| Crystal | Space group | Case | Functional | Remark | Computed minimum vertical band gap [eV] | experiment |
|---|---|---|---|---|---|---|
| hexagonal-diamond Ge | - | - | hybrid DFT (HSE06) | - | 0.388 | - |
| ZnSnO3 | R32 | - | HSE06@PBE | - | 2.811 | ZnSnO3 (R-3): band gap 3.7 eV (powder, optical absorption) |
| 3C-SiC | - | - | PBE0@PBE | - | 6.442 | smallest direct gap 6.0 eV (3C, 298 K) |
| rock-salt CaSe | Fm-3m | - | B3PW91 | - | 4.481 | smallest direct gap 4.9 eV (NaCl type, single crystal, 2 K, direct gap at X point) |
| Pb3ZrTi2O9 | Cmmm | at 7.5 gigapascals | hybrid DFT (HSE06) | - | 3.281 | - |
| SnF4 | I4/mmm | - | WC | - | 3.365 | - |
| ScCu2GaO4 | P-3m1 | at the lattice parameters of ScCu2InO4 | GW (G0W0@PBE) | - | 2.028 | - |
| CdSnCl6 | - | sheet | SCAN | - | 3.443 | - |
| ferroelectric LiTaO3 | R3c | ε_biax = +2.4% in the (11-20) plane, all other strains zero | vdW-DF-cx | - | 3.477 | unstrained LiTaO3 (R3c): smallest direct gap 4.9 eV (298 K) |
| GeSi7 | C2/m | -1.5% equibiaxial strain in (010) | HSE06@PBE | - | 1.066 | - |
| Cd2STe | P3m1 | -0.5% strain applied along the [11-20] axis | hybrid DFT (HSE06) | - | 0.846 | - |
| Al2AsSb | P3m1 | +2% strain applied along the [1-100] axis | GW (G0W0@PBE) | - | 1.090 | - |
| HfTiZr2O8 | P-1 | -1.5% equibiaxial strain in (001) | hybrid DFT (HSE06) | - | 4.074 | - |
| AuScO2 | P63/mmc | +3% biaxial strain in the (0001) plane, other dimensions held | hybrid DFT (HSE06) | doubtful: the step to a band edge, which was taken from another method's bands, may not hold here | 3.351 | - |
| Sr2ZrTiO6 | Amm2 | initial space group Amm2 | HSEsol | - | 4.768 | - |
| SiO2 | Ima2 | -0.8% equibiaxial strain in (001) | DFT-PBEsol | - | 5.951 | unstrained SiO2 (P42/mnm): optical gap 8.75 eV (single crystal, 290 K, optical absorption threshold) |